Calculated properties

According to r2SCAN+rVV10, Na$_{2}$HfO$_{3}$ in R$\bar{3}$, no. 148 has a cell volume per atom of 12 Å³/atom.

According to DFT (r2SCAN), WO3 in P1 has a cell volume per atom of 16 Å³/atom. Measurements on WO3 (P21/c) find a volume of 13.24 Å³/atom (diffraction).

At the hybrid DFT (HSE06) level, K2MgSnO4 in Pca21 shows a cell volume per atom of 17 Å³/atom.

At the hybrid DFT (HSE06) level, KBiO$_{2}$ in C2/c, no. 15 shows a cell volume per atom of 20 Å³/atom. When it is measured, the volume is 18.92 Å³/atom (diffraction).

According to r2SCAN+rVV10, Bi$_{3}$SbS$_{6}$ in Pc, no. 7 has a cell volume per atom of 25 Å³/atom.

At the DFT (r2SCAN) level, Sc$_{4}$Ti$_{2}$Cu$_{8}$Be$_{12}$Zn$_{3}$ in I4/mmm, no. 139 shows a cell volume per atom of 12 Å³/atom.

At the DFT (r2SCAN) level, ZnMnN$_{2}$ in P3m1, no. 156 shows a cell volume per atom of 10 Å³/atom.

At the DFT (r2SCAN) level, Hf$_{3}$C$_{2}$Sb$_{2}$ in P$\bar{3}$m1, no. 164 shows a cell volume per atom of 20 Å³/atom.

According to DFT (r2SCAN), ErPt in Pnma has a cell volume per atom of 21 Å³/atom.

At the r2SCAN+rVV10 level, Sc$_{6}$In$_{5}$S$_{11}$ in P$\bar{3}$m1, no. 164 shows a cell volume per atom of 22 Å³/atom.

At the r2SCAN+rVV10 level, Bi4Te5S in Cm shows a cell volume per atom of 34 Å³/atom.

According to DFT (r2SCAN), Hf$_{18}$Ti$_{19}$Si$_{17}$ in R3m, no. 160 has a cell volume per atom of 17 Å³/atom.

At the hybrid DFT (HSE06) level, AgCu2SbS4 in I-4 shows a cell volume per atom of 21 Å³/atom.

At the DFT (r2SCAN) level, Mg$_{6}$PdTe$_{35}$O$_{78}$ in P1, no. 1 shows a cell volume per atom of 14 Å³/atom.

According to DFT (r2SCAN), IrGa in P2$_{1}$3, no. 198 has a cell volume per atom of 14 Å³/atom. In the lab, IrGa (Pm-3m) shows a volume of 13.55 Å³/atom (diffraction).

At the r2SCAN+rVV10 level, TlTe2 in Pnnm shows a cell volume per atom of 33 Å³/atom.